Relaxed structures from a DFT study of Cd on In's site in InN (P63mc)

They can include metastable forms and reference structures, such as a clean host or a free molecule. Learned potentials proposed many of the starting structures, and made any amorphous part.

A periodic cell (CdIn35N36, charge -1), relaxed in r2SCAN:
72
Lattice="10.6423 0 0 5.3212 9.2165 0 0 0 11.4437" pbc="T T T"
N 3.553 2.045 2.159
N 7.093 2.045 2.159
N 5.324 5.117 2.158
N 8.871 5.119 2.16
N 12.419 5.119 2.16
N 7.098 8.187 2.159
N 10.645 8.189 2.153
N 14.189 8.187 2.16
N 10.643 2.042 2.261
In 1.771 1.024 2.848
In 5.323 1.02 2.842
In 8.874 1.024 2.849
In 3.547 4.092 2.841
In 7.099 4.092 2.842
In 10.645 4.085 2.849
In 5.323 7.169 2.842
In 8.87 7.165 2.841
In 12.417 7.165 2.842
N 1.792 1.022 5.027
N 5.33 1.025 5.014
N 8.869 1.022 5.028
N 3.558 4.1 5.013
N 7.102 4.099 5.014
N 10.652 4.108 5.028
N 5.329 7.17 5.014
N 8.878 7.171 5.013
N 12.424 7.172 5.014
In 3.559 2.051 5.708
In 7.103 2.051 5.709
In 10.652 2.051 5.697
In 5.33 5.124 5.708
In 8.877 5.124 5.708
In 12.427 5.125 5.709
In 7.104 8.195 5.709
In 10.651 8.195 5.709
In 14.198 8.195 5.71
N 10.643 2.048 7.863
N 3.555 2.05 7.872
N 7.091 2.05 7.872
N 5.323 5.12 7.877
N 8.864 5.122 7.871
N 12.424 5.122 7.873
N 7.096 8.186 7.872
N 10.643 8.19 7.878
N 14.191 8.186 7.873
In 1.772 1.025 8.576
In 5.322 1.025 8.576
In 8.871 1.025 8.578
In 3.548 4.095 8.573
In 7.097 4.094 8.574
In 10.643 4.095 8.578
In 5.322 7.17 8.573
In 8.867 7.166 8.577
In 12.419 7.166 8.578
N 1.854 0.989 10.709
N 5.33 1.028 10.741
N 8.812 0.99 10.712
N 3.561 4.102 10.742
N 7.1 4.1 10.743
N 10.652 4.18 10.71
N 5.329 7.169 10.741
N 8.875 7.17 10.741
N 12.426 7.171 10.742
In 3.551 2.045 11.425
In 7.111 2.044 11.426
Cd 10.656 2.054 11.443
In 5.331 5.126 11.43
In 8.887 5.12 11.426
In 12.417 5.121 11.426
In 7.105 8.207 11.425
In 10.65 8.195 11.421
In 14.196 8.208 11.426

A periodic cell (CdIn35N36, charge +1), relaxed in r2SCAN:
72
Lattice="10.6423 0 0 5.3212 9.2165 0 0 0 11.4437" pbc="T T T"
Cd 10.647 2.063 0.005
N 3.54 2.049 2.16
N 7.087 2.052 2.161
N 10.638 2.054 2.241
N 5.308 5.12 2.162
N 8.856 5.127 2.164
N 12.406 5.125 2.162
N 7.087 8.19 2.162
N 10.635 8.196 2.159
N 14.181 8.195 2.162
In 1.76 1.02 2.858
In 5.312 1.024 2.853
In 8.861 1.026 2.86
In 3.532 4.095 2.855
In 7.084 4.1 2.855
In 10.626 4.096 2.859
In 5.311 7.169 2.853
In 8.859 7.171 2.855
In 12.403 7.171 2.854
N 1.776 1.025 5.03
N 5.319 1.03 5.021
N 8.86 1.027 5.032
N 3.542 4.102 5.022
N 7.089 4.104 5.021
N 10.638 4.111 5.032
N 5.317 7.171 5.019
N 8.868 7.176 5.022
N 12.412 7.177 5.021
In 3.546 2.054 5.712
In 7.091 2.059 5.713
In 10.644 2.058 5.704
In 5.316 5.126 5.713
In 8.864 5.13 5.714
In 12.414 5.129 5.714
In 7.093 8.196 5.713
In 10.64 8.2 5.716
In 14.19 8.196 5.713
N 3.533 2.051 7.88
N 7.074 2.055 7.88
N 10.625 2.05 7.874
N 5.301 5.121 7.883
N 8.846 5.125 7.879
N 12.401 5.125 7.883
N 7.077 8.188 7.877
N 10.627 8.196 7.886
N 14.174 8.19 7.88
In 1.754 1.022 8.576
In 5.304 1.027 8.574
In 8.85 1.026 8.567
In 3.527 4.096 8.574
In 7.076 4.1 8.574
In 10.619 4.099 8.577
In 5.304 7.169 8.572
In 8.849 7.171 8.575
In 12.398 7.17 8.576
N 1.824 0.988 10.718
N 5.318 1.034 10.745
N 8.807 1 10.713
N 3.538 4.102 10.744
N 7.085 4.108 10.746
N 10.626 4.172 10.72
N 5.315 7.171 10.743
N 8.867 7.179 10.742
N 12.412 7.178 10.746
In 3.537 2.056 11.439
In 7.097 2.066 11.439
In 5.313 5.129 11.439
In 8.866 5.137 11.439
In 12.406 5.125 11.44
In 7.095 8.199 11.437
In 10.638 8.202 11.435
In 14.194 8.204 11.438

A periodic cell (CdIn35N36, atomic moments summing to 0.8 μB), relaxed in r2SCAN:
72
Lattice="10.6423 0 0 5.3212 9.2165 0 0 0 11.4437" pbc="T T T"
Cd 10.669 2.059 0
N 10.648 8.191 2.15
N 3.551 2.042 2.155
N 7.098 2.046 2.155
N 10.646 2.043 2.238
N 5.32 5.114 2.155
N 8.87 5.12 2.157
N 12.418 5.118 2.154
N 7.101 8.183 2.156
N 14.193 8.188 2.154
In 1.77 1.015 2.849
In 5.324 1.018 2.844
In 3.545 4.09 2.845
In 7.098 4.095 2.845
In 10.641 4.086 2.849
In 5.325 7.164 2.845
In 8.874 7.165 2.844
In 12.417 7.164 2.842
In 8.874 1.02 2.853
N 1.791 1.019 5.024
N 5.332 1.025 5.013
N 8.871 1.021 5.026
N 3.557 4.097 5.014
N 7.102 4.098 5.013
N 10.652 4.105 5.023
N 5.331 7.166 5.013
N 8.882 7.17 5.013
N 12.426 7.17 5.011
In 3.559 2.048 5.704
In 10.655 2.05 5.691
In 7.104 2.052 5.705
In 5.33 5.121 5.705
In 8.878 5.124 5.704
In 12.426 5.123 5.705
In 7.107 8.19 5.705
In 10.654 8.194 5.705
In 14.201 8.191 5.704
N 3.554 2.046 7.873
N 7.094 2.049 7.874
N 10.648 2.046 7.862
N 5.321 5.115 7.876
N 8.865 5.119 7.869
N 12.422 5.119 7.872
N 7.097 8.182 7.87
N 10.647 8.19 7.877
N 14.194 8.185 7.872
In 1.776 1.017 8.565
In 5.324 1.022 8.564
In 8.876 1.023 8.553
In 3.547 4.092 8.566
In 7.098 4.096 8.566
In 10.642 4.095 8.567
In 5.325 7.164 8.564
In 8.87 7.164 8.567
In 12.421 7.165 8.566
N 1.845 0.979 10.708
N 5.335 1.028 10.736
N 8.815 0.99 10.703
N 3.556 4.097 10.738
N 7.102 4.104 10.737
N 10.644 4.168 10.707
N 5.333 7.165 10.736
N 8.884 7.172 10.734
N 12.429 7.173 10.737
In 3.553 2.052 11.432
In 7.11 2.063 11.433
In 5.329 5.123 11.432
In 8.884 5.128 11.43
In 12.42 5.119 11.429
In 7.113 8.191 11.429
In 10.654 8.194 11.425
In 14.211 8.193 11.431

A periodic cell (CdIn69N70, charge -1), relaxed in r2SCAN:
140
Lattice="10.6423 6.1444 -5.7219 3.5474 12.2887 5.7219 12.4161 -3.0722 5.7219" pbc="T T T"
N 8.861 5.115 -3.558
N 12.419 5.117 -3.561
N 10.641 8.191 -3.464
In 7.092 4.095 -2.87
In 10.641 4.105 -2.877
In 8.876 7.172 -2.871
In 12.407 7.173 -2.872
N 1.852 0.982 -0.728
N 7.097 4.096 -0.697
N 10.644 4.094 -0.703
N 14.187 4.093 -0.705
N 17.718 4.098 -0.699
N 8.858 7.162 -0.688
N 12.428 7.16 -0.69
N 15.966 7.168 -0.701
N 14.191 10.24 -0.702
N 10.642 10.252 -0.691
N 12.418 13.313 -0.7
In 3.546 2.042 -0.015
In 7.105 2.048 -0.007
In 10.648 2.047 -0.012
In 14.193 2.047 -0.013
In 5.321 5.121 -0.008
In 8.871 5.12 -0.008
In 12.416 5.118 -0.01
In 15.956 5.121 -0.009
In 19.515 5.11 -0.015
In 7.095 8.195 -0.008
In 10.643 8.192 -0.037
In 14.191 8.191 -0.013
In 17.743 8.188 -0.012
In 8.868 11.266 -0.011
In 12.415 11.266 -0.013
In 15.961 11.264 -0.012
In 14.188 14.345 -0.011
N 14.192 2.048 2.149
N 10.641 8.192 2.145
N 5.325 -1.028 2.158
N 3.553 2.045 2.163
N 7.1 2.045 2.164
N 10.64 2.046 2.15
N 17.732 2.046 2.162
N 1.774 5.127 2.163
N 5.321 5.122 2.166
N 8.87 5.117 2.165
N 12.414 5.115 2.162
N 15.957 5.118 2.163
N 19.503 5.116 2.163
N 7.092 8.196 2.164
N 14.19 8.192 2.159
N 17.738 8.191 2.159
N 21.283 8.197 2.161
N 8.863 11.265 2.161
N 12.415 11.265 2.159
N 15.963 11.265 2.159
N 19.51 11.268 2.16
N 10.636 14.332 2.164
N 14.188 14.338 2.16
N 17.739 14.335 2.159
In 5.321 1.022 2.848
In 3.54 4.092 2.845
In 8.868 7.169 2.845
In 12.413 7.166 2.843
In 15.964 7.166 2.848
In 19.517 7.163 2.844
In 23.058 7.158 2.848
In 10.638 10.239 2.843
In 14.188 10.24 2.846
In 17.739 10.239 2.846
In 21.286 10.239 2.847
In 12.414 13.314 2.848
In 15.963 13.316 2.846
In 19.515 13.316 2.848
In 17.736 16.387 2.846
In 8.876 1.018 2.854
In 12.416 1.021 2.865
In 15.957 1.021 2.855
In 7.095 4.093 2.852
In 10.643 4.086 2.858
In 14.186 4.088 2.858
In 17.735 4.095 2.852
In 5.317 7.172 2.852
In 7.086 10.247 2.857
In 8.858 13.313 2.857
N 10.57 -2.091 4.994
N 8.868 1.023 5.023
N 15.97 1.028 5.025
N 12.42 1.111 4.994
N 7.092 4.095 5.023
N 10.633 4.109 5.025
N 14.203 4.114 5.025
N 17.739 4.098 5.025
N 5.318 7.166 5.023
N 8.869 7.168 5.016
N 12.417 7.168 5.014
N 15.968 7.175 5.015
N 19.51 7.17 5.018
N 3.547 10.239 5.023
N 7.103 10.225 5.024
N 10.643 10.24 5.014
N 14.192 10.241 5.013
N 17.739 10.245 5.013
N 21.281 10.239 5.018
N 8.891 13.315 5.025
N 12.424 13.312 5.016
N 15.968 13.311 5.013
N 19.515 13.315 5.015
N 23.05 13.295 5.024
Cd 12.419 -1.022 5.718
In 10.653 2.046 5.706
In 14.182 2.051 5.707
In 8.865 5.123 5.711
In 12.416 5.117 5.708
In 15.969 5.13 5.715
In 7.095 8.189 5.71
In 10.643 8.193 5.706
In 14.191 8.194 5.707
In 17.739 8.198 5.709
In 5.325 11.275 5.706
In 8.866 11.267 5.707
In 12.418 11.265 5.706
In 15.964 11.266 5.714
In 19.512 11.269 5.709
In 23.055 11.258 5.714
In 21.29 14.34 5.711
In 24.825 14.346 5.708
N 12.415 5.126 7.881
N 15.963 5.127 7.886
N 10.645 8.194 7.877
N 14.189 8.191 7.869
N 17.734 8.192 7.872
N 12.414 11.265 7.869
N 15.962 11.264 7.872
N 19.511 11.268 7.872
In 14.188 4.098 8.571
In 12.42 7.174 8.578
In 15.961 7.178 8.576
In 10.649 10.242 8.577
In 14.19 10.241 8.586
In 17.734 10.243 8.586

A periodic cell (CdIn69N70, atomic moments summing to 0.8 μB), relaxed in r2SCAN:
140
Lattice="10.6423 6.1444 -5.7219 3.5474 12.2887 5.7219 12.4161 -3.0722 5.7219" pbc="T T T"
N 8.866 5.119 -3.558
N 12.42 5.116 -3.561
N 10.643 8.191 -3.478
In 7.093 4.096 -2.868
In 10.644 4.101 -2.871
In 8.874 7.174 -2.866
In 12.408 7.169 -2.869
N 1.841 0.98 -0.73
N 7.097 4.097 -0.698
N 10.645 4.097 -0.7
N 14.191 4.094 -0.703
N 17.727 4.099 -0.699
N 8.86 7.164 -0.689
N 12.426 7.162 -0.691
N 15.965 7.17 -0.701
N 14.19 10.24 -0.7
N 10.642 10.251 -0.691
N 12.418 13.314 -0.701
In 3.546 2.038 -0.011
In 7.105 2.049 -0.007
In 10.646 2.05 -0.014
In 14.194 2.048 -0.015
In 5.321 5.119 -0.008
In 8.871 5.12 -0.004
In 12.419 5.12 -0.007
In 15.958 5.124 -0.008
In 19.513 5.122 -0.01
In 7.095 8.195 -0.006
In 10.645 8.193 -0.029
In 14.191 8.192 -0.01
In 17.738 8.194 -0.011
In 8.869 11.268 -0.008
In 12.416 11.265 -0.009
In 15.961 11.264 -0.011
In 14.192 14.339 -0.01
N 10.638 2.048 2.15
N 10.641 8.192 2.149
N 5.325 -1.027 2.16
N 3.551 2.045 2.161
N 7.097 2.047 2.163
N 14.192 2.047 2.151
N 17.734 2.046 2.162
N 1.771 5.123 2.162
N 5.317 5.12 2.163
N 8.868 5.118 2.166
N 12.414 5.116 2.165
N 15.958 5.118 2.163
N 19.506 5.119 2.162
N 7.091 8.195 2.164
N 14.189 8.193 2.161
N 17.737 8.191 2.16
N 21.283 8.198 2.161
N 8.864 11.266 2.162
N 12.415 11.265 2.161
N 15.962 11.265 2.16
N 19.51 11.267 2.16
N 10.637 14.335 2.162
N 14.188 14.339 2.16
N 17.739 14.335 2.16
In 5.321 1.022 2.849
In 3.541 4.091 2.85
In 8.868 7.17 2.848
In 12.413 7.168 2.845
In 15.963 7.168 2.847
In 19.515 7.167 2.848
In 10.638 10.239 2.845
In 14.188 10.241 2.847
In 17.738 10.24 2.845
In 21.285 10.242 2.847
In 12.414 13.314 2.848
In 15.963 13.315 2.846
In 19.514 13.316 2.846
In 17.738 16.385 2.848
In 8.873 1.021 2.85
In 12.413 1.024 2.853
In 15.958 1.02 2.853
In 7.093 4.095 2.852
In 10.64 4.09 2.856
In 14.185 4.09 2.854
In 17.735 4.096 2.852
In 5.319 7.169 2.852
In 23.053 7.159 2.853
In 7.088 10.245 2.857
In 8.86 13.313 2.856
N 10.572 -2.085 4.987
N 8.866 1.026 5.022
N 15.965 1.022 5.024
N 12.407 1.103 4.99
N 7.092 4.097 5.022
N 10.634 4.111 5.024
N 14.196 4.104 5.025
N 17.738 4.096 5.023
N 5.321 7.166 5.022
N 8.872 7.168 5.018
N 12.418 7.169 5.017
N 15.966 7.169 5.016
N 19.513 7.17 5.02
N 3.552 10.239 5.023
N 7.105 10.223 5.024
N 10.644 10.24 5.016
N 14.193 10.242 5.016
N 17.741 10.242 5.014
N 21.287 10.243 5.018
N 8.887 13.314 5.024
N 12.423 13.314 5.015
N 15.968 13.314 5.014
N 19.519 13.316 5.016
N 23.061 13.307 5.024
Cd 12.432 -1.019 5.721
In 14.185 2.044 5.712
In 10.645 2.055 5.709
In 8.863 5.125 5.712
In 12.415 5.121 5.71
In 15.968 5.125 5.714
In 7.098 8.186 5.711
In 10.643 8.194 5.709
In 14.192 8.193 5.704
In 17.739 8.194 5.707
In 5.334 11.269 5.709
In 8.867 11.265 5.709
In 12.417 11.268 5.704
In 15.967 11.267 5.706
In 19.513 11.268 5.707
In 23.06 11.261 5.715
In 21.291 14.341 5.713
In 24.841 14.343 5.714
N 12.416 5.126 7.883
N 15.961 5.123 7.884
N 10.646 8.195 7.881
N 14.193 8.192 7.871
N 17.735 8.19 7.87
N 12.415 11.267 7.869
N 15.964 11.264 7.869
N 19.511 11.267 7.871
In 14.187 4.096 8.572
In 12.421 7.175 8.574
In 15.965 7.174 8.574
In 10.649 10.244 8.574
In 14.192 10.244 8.57
In 17.737 10.239 8.581

A periodic cell (CdIn35N36, charge -1), relaxed in HSE06:
72
Lattice="10.6423 0 0 5.3212 9.2165 0 0 0 11.4437" pbc="T T T"
N 3.553 2.045 2.159
N 7.093 2.045 2.159
N 5.324 5.117 2.158
N 8.871 5.119 2.16
N 12.419 5.119 2.16
N 7.098 8.187 2.159
N 10.645 8.189 2.153
N 14.189 8.187 2.16
N 10.643 2.042 2.261
In 1.771 1.024 2.848
In 5.323 1.02 2.842
In 8.874 1.024 2.849
In 3.547 4.092 2.841
In 7.099 4.092 2.842
In 10.645 4.085 2.849
In 5.323 7.169 2.842
In 8.87 7.165 2.841
In 12.417 7.165 2.842
N 1.792 1.022 5.027
N 5.33 1.025 5.014
N 8.869 1.022 5.028
N 3.558 4.1 5.013
N 7.102 4.099 5.014
N 10.652 4.108 5.028
N 5.329 7.17 5.014
N 8.878 7.171 5.013
N 12.424 7.172 5.014
In 3.559 2.051 5.708
In 7.103 2.051 5.709
In 10.652 2.051 5.697
In 5.33 5.124 5.708
In 8.877 5.124 5.708
In 12.427 5.125 5.709
In 7.104 8.195 5.709
In 10.651 8.195 5.709
In 14.198 8.195 5.71
N 10.643 2.048 7.863
N 3.555 2.05 7.872
N 7.091 2.05 7.872
N 5.323 5.12 7.877
N 8.864 5.122 7.871
N 12.424 5.122 7.873
N 7.096 8.186 7.872
N 10.643 8.19 7.878
N 14.191 8.186 7.873
In 1.772 1.025 8.576
In 5.322 1.025 8.576
In 8.871 1.025 8.578
In 3.548 4.095 8.573
In 7.097 4.094 8.574
In 10.643 4.095 8.578
In 5.322 7.17 8.573
In 8.867 7.166 8.577
In 12.419 7.166 8.578
N 1.854 0.989 10.709
N 5.33 1.028 10.741
N 8.812 0.99 10.712
N 3.561 4.102 10.742
N 7.1 4.1 10.743
N 10.652 4.18 10.71
N 5.329 7.169 10.741
N 8.875 7.17 10.741
N 12.426 7.171 10.742
In 3.551 2.045 11.425
In 7.111 2.044 11.426
Cd 10.656 2.054 11.443
In 5.331 5.126 11.43
In 8.887 5.12 11.426
In 12.417 5.121 11.426
In 7.105 8.207 11.425
In 10.65 8.195 11.421
In 14.196 8.208 11.426

A periodic cell (CdIn35N36, net moment 1 μB), relaxed in HSE06 with forces of up to 0.20 eV/Å left:
72
Lattice="10.6423 0 0 5.3212 9.2165 0 0 0 11.4437" pbc="T T T"
In 7.099 2.081 0.004
Cd 10.687 2.079 0.008
In 14.214 8.172 0.001
N 3.549 2.045 2.154
N 7.097 2.049 2.161
N 10.64 2.045 2.24
N 5.322 5.117 2.157
N 8.869 5.122 2.158
N 12.417 5.12 2.155
N 7.098 8.188 2.158
N 10.647 8.193 2.153
N 14.194 8.191 2.161
In 5.321 1.022 2.847
In 3.545 4.094 2.846
In 5.327 7.165 2.849
In 8.872 7.168 2.846
In 12.417 7.166 2.846
In 1.768 1.02 2.851
In 8.875 1.024 2.861
In 7.098 4.1 2.85
In 10.639 4.09 2.85
N 1.79 1.023 5.025
N 5.33 1.027 5.016
N 8.868 1.022 5.033
N 3.556 4.099 5.014
N 7.101 4.1 5.018
N 10.65 4.109 5.025
N 5.329 7.169 5.016
N 8.88 7.174 5.014
N 12.424 7.173 5.015
In 3.557 2.052 5.703
In 7.101 2.054 5.706
In 10.653 2.053 5.687
In 5.327 5.123 5.707
In 8.876 5.127 5.704
In 12.425 5.125 5.704
In 7.104 8.194 5.703
In 10.651 8.196 5.707
In 14.199 8.192 5.706
N 3.555 2.049 7.872
N 10.648 2.049 7.865
N 7.093 2.051 7.878
N 5.322 5.115 7.878
N 8.864 5.121 7.869
N 12.424 5.12 7.872
N 7.098 8.182 7.869
N 10.646 8.19 7.88
N 14.194 8.182 7.876
In 8.878 1.024 8.529
In 1.779 1.017 8.553
In 5.323 1.023 8.561
In 3.547 4.094 8.566
In 7.098 4.1 8.566
In 10.643 4.101 8.563
In 5.328 7.164 8.564
In 8.87 7.165 8.568
In 12.419 7.163 8.565
N 1.84 0.977 10.698
N 5.339 1.028 10.738
N 8.796 0.976 10.694
N 3.553 4.098 10.739
N 7.102 4.107 10.739
N 10.64 4.173 10.703
N 5.335 7.166 10.738
N 8.882 7.176 10.736
N 12.429 7.179 10.738
In 3.548 2.055 11.434
In 5.326 5.123 11.434
In 8.885 5.133 11.432
In 12.417 5.12 11.432
In 7.112 8.191 11.433
In 10.649 8.191 11.43

A periodic cell (CdIn35N36, charge +1), relaxed in HSE06 with forces of up to 0.11 eV/Å left:
72
Lattice="10.6423 0 0 5.3212 9.2165 0 0 0 11.4437" pbc="T T T"
Cd 10.647 2.063 0.005
N 3.54 2.049 2.16
N 7.087 2.052 2.161
N 10.638 2.054 2.241
N 5.308 5.12 2.162
N 8.856 5.127 2.164
N 12.406 5.125 2.162
N 7.087 8.19 2.162
N 10.635 8.196 2.159
N 14.181 8.195 2.162
In 1.76 1.02 2.858
In 5.312 1.024 2.853
In 8.861 1.026 2.86
In 3.532 4.095 2.855
In 7.084 4.1 2.855
In 10.626 4.096 2.859
In 5.311 7.169 2.853
In 8.859 7.171 2.855
In 12.403 7.171 2.854
N 1.776 1.025 5.03
N 5.319 1.03 5.021
N 8.86 1.027 5.032
N 3.542 4.102 5.022
N 7.089 4.104 5.021
N 10.638 4.111 5.032
N 5.317 7.171 5.019
N 8.868 7.176 5.022
N 12.412 7.177 5.021
In 3.546 2.054 5.712
In 7.091 2.059 5.713
In 10.644 2.058 5.704
In 5.316 5.126 5.713
In 8.864 5.13 5.714
In 12.414 5.129 5.714
In 7.093 8.196 5.713
In 10.64 8.2 5.716
In 14.19 8.196 5.713
N 3.533 2.051 7.88
N 7.074 2.055 7.88
N 10.625 2.05 7.874
N 5.301 5.121 7.883
N 8.846 5.125 7.879
N 12.401 5.125 7.883
N 7.077 8.188 7.877
N 10.627 8.196 7.886
N 14.174 8.19 7.88
In 1.754 1.022 8.576
In 5.304 1.027 8.574
In 8.85 1.026 8.567
In 3.527 4.096 8.574
In 7.076 4.1 8.574
In 10.619 4.099 8.577
In 5.304 7.169 8.572
In 8.849 7.171 8.575
In 12.398 7.17 8.576
N 1.824 0.988 10.718
N 5.318 1.034 10.745
N 8.807 1 10.713
N 3.538 4.102 10.744
N 7.085 4.108 10.746
N 10.626 4.172 10.72
N 5.315 7.171 10.743
N 8.867 7.179 10.742
N 12.412 7.178 10.746
In 3.537 2.056 11.439
In 7.097 2.066 11.439
In 5.313 5.129 11.439
In 8.866 5.137 11.439
In 12.406 5.125 11.44
In 7.095 8.199 11.437
In 10.638 8.202 11.435
In 14.194 8.204 11.438

A periodic cell (CdIn35N36, charge -1), relaxed in DD-RSH-CAM:
72
Lattice="10.6423 0 0 5.3212 9.2165 0 0 0 11.4437" pbc="T T T"
N 3.553 2.045 2.159
N 7.093 2.045 2.159
N 5.324 5.117 2.158
N 8.871 5.119 2.16
N 12.419 5.119 2.16
N 7.098 8.187 2.159
N 10.645 8.189 2.153
N 14.189 8.187 2.16
N 10.643 2.042 2.261
In 1.771 1.024 2.848
In 5.323 1.02 2.842
In 8.874 1.024 2.849
In 3.547 4.092 2.841
In 7.099 4.092 2.842
In 10.645 4.085 2.849
In 5.323 7.169 2.842
In 8.87 7.165 2.841
In 12.417 7.165 2.842
N 1.792 1.022 5.027
N 5.33 1.025 5.014
N 8.869 1.022 5.028
N 3.558 4.1 5.013
N 7.102 4.099 5.014
N 10.652 4.108 5.028
N 5.329 7.17 5.014
N 8.878 7.171 5.013
N 12.424 7.172 5.014
In 3.559 2.051 5.708
In 7.103 2.051 5.709
In 10.652 2.051 5.697
In 5.33 5.124 5.708
In 8.877 5.124 5.708
In 12.427 5.125 5.709
In 7.104 8.195 5.709
In 10.651 8.195 5.709
In 14.198 8.195 5.71
N 10.643 2.048 7.863
N 3.555 2.05 7.872
N 7.091 2.05 7.872
N 5.323 5.12 7.877
N 8.864 5.122 7.871
N 12.424 5.122 7.873
N 7.096 8.186 7.872
N 10.643 8.19 7.878
N 14.191 8.186 7.873
In 1.772 1.025 8.576
In 5.322 1.025 8.576
In 8.871 1.025 8.578
In 3.548 4.095 8.573
In 7.097 4.094 8.574
In 10.643 4.095 8.578
In 5.322 7.17 8.573
In 8.867 7.166 8.577
In 12.419 7.166 8.578
N 1.854 0.989 10.709
N 5.33 1.028 10.741
N 8.812 0.99 10.712
N 3.561 4.102 10.742
N 7.1 4.1 10.743
N 10.652 4.18 10.71
N 5.329 7.169 10.741
N 8.875 7.17 10.741
N 12.426 7.171 10.742
In 3.551 2.045 11.425
In 7.111 2.044 11.426
Cd 10.656 2.054 11.443
In 5.331 5.126 11.43
In 8.887 5.12 11.426
In 12.417 5.121 11.426
In 7.105 8.207 11.425
In 10.65 8.195 11.421
In 14.196 8.208 11.426

A periodic cell (CdIn35N36, net moment 1 μB), relaxed in DD-RSH-CAM with forces of up to 0.17 eV/Å left:
72
Lattice="10.6423 0 0 5.3212 9.2165 0 0 0 11.4437" pbc="T T T"
In 7.074 2.102 0.018
Cd 10.722 2.101 0.024
In 14.217 8.14 0.013
N 3.546 2.044 2.153
N 10.631 2.039 2.248
N 7.094 2.051 2.169
N 5.321 5.117 2.157
N 8.869 5.123 2.16
N 12.415 5.117 2.153
N 7.099 8.186 2.16
N 10.647 8.192 2.153
N 14.193 8.185 2.167
In 5.317 1.021 2.847
In 3.545 4.093 2.844
In 8.873 7.168 2.847
In 12.414 7.162 2.848
In 1.768 1.019 2.851
In 8.868 1.02 2.865
In 7.099 4.104 2.852
In 10.639 4.091 2.852
In 5.329 7.164 2.852
N 1.791 1.022 5.026
N 5.329 1.026 5.016
N 8.868 1.022 5.038
N 3.557 4.101 5.013
N 7.103 4.104 5.019
N 10.651 4.111 5.027
N 5.332 7.168 5.018
N 8.881 7.174 5.015
N 12.423 7.171 5.016
In 3.558 2.055 5.703
In 7.097 2.057 5.701
In 10.655 2.055 5.683
In 5.328 5.122 5.708
In 8.876 5.129 5.707
In 12.427 5.124 5.706
In 7.107 8.192 5.705
In 10.651 8.196 5.707
In 14.198 8.187 5.701
N 3.558 2.049 7.872
N 7.094 2.051 7.874
N 10.654 2.051 7.862
N 5.322 5.117 7.88
N 8.865 5.124 7.871
N 12.426 5.122 7.873
N 7.098 8.182 7.87
N 10.648 8.192 7.88
N 14.196 8.182 7.873
In 8.883 1.027 8.49
In 1.783 1.017 8.553
In 5.325 1.024 8.562
In 3.549 4.093 8.568
In 7.099 4.1 8.564
In 10.644 4.104 8.559
In 5.329 7.165 8.564
In 8.872 7.168 8.571
In 12.421 7.166 8.565
N 1.835 0.974 10.696
N 5.349 1.03 10.738
N 8.755 0.952 10.676
N 3.554 4.096 10.742
N 7.103 4.114 10.738
N 10.635 4.174 10.699
N 5.34 7.163 10.739
N 8.884 7.178 10.739
N 12.433 7.181 10.74
In 3.545 2.048 11.428
In 5.325 5.121 11.433
In 8.883 5.136 11.431
In 12.413 5.117 11.425
In 7.113 8.192 11.432
In 10.651 8.194 11.428

A periodic cell (CdIn35N36, charge +1), relaxed in DD-RSH-CAM:
72
Lattice="10.6423 0 0 5.3212 9.2165 0 0 0 11.4437" pbc="T T T"
In 3.535 2.057 0
Cd 10.646 2.065 0.001
N 3.542 2.05 2.164
N 7.088 2.051 2.162
N 10.643 2.056 2.245
N 5.309 5.121 2.162
N 8.857 5.126 2.166
N 12.408 5.127 2.162
N 7.086 8.192 2.166
N 10.634 8.196 2.159
N 14.183 8.198 2.159
In 1.761 1.022 2.863
In 5.313 1.023 2.857
In 8.863 1.028 2.859
In 3.533 4.097 2.858
In 7.083 4.099 2.855
In 10.628 4.098 2.862
In 5.31 7.169 2.855
In 8.858 7.171 2.858
In 12.404 7.173 2.854
N 1.779 1.027 5.035
N 5.318 1.031 5.024
N 8.861 1.031 5.031
N 3.542 4.105 5.025
N 7.088 4.106 5.022
N 10.637 4.116 5.034
N 5.316 7.174 5.022
N 8.866 7.178 5.024
N 12.41 7.18 5.021
In 3.547 2.058 5.714
In 7.09 2.06 5.71
In 10.644 2.06 5.697
In 5.316 5.128 5.712
In 8.861 5.132 5.713
In 12.413 5.132 5.712
In 7.091 8.196 5.714
In 10.637 8.201 5.715
In 14.186 8.198 5.707
N 10.631 2.049 7.873
N 3.538 2.051 7.884
N 7.077 2.052 7.88
N 5.303 5.119 7.885
N 8.848 5.122 7.88
N 12.406 5.123 7.882
N 7.079 8.185 7.879
N 10.629 8.193 7.888
N 14.177 8.187 7.876
In 1.761 1.016 8.573
In 5.307 1.024 8.574
In 8.854 1.022 8.555
In 3.531 4.096 8.575
In 7.078 4.099 8.572
In 10.623 4.099 8.571
In 5.307 7.167 8.571
In 8.852 7.167 8.575
In 12.401 7.169 8.572
N 1.829 0.981 10.716
N 5.316 1.032 10.746
N 8.796 0.996 10.701
N 3.533 4.101 10.747
N 7.082 4.106 10.745
N 10.621 4.183 10.714
N 5.312 7.172 10.745
N 8.861 7.176 10.744
N 12.408 7.179 10.743
In 7.094 2.066 11.441
In 5.31 5.127 11.44
In 8.86 5.135 11.441
In 12.402 5.127 11.44
In 7.092 8.196 11.441
In 10.632 8.199 11.435
In 14.189 8.201 11.437
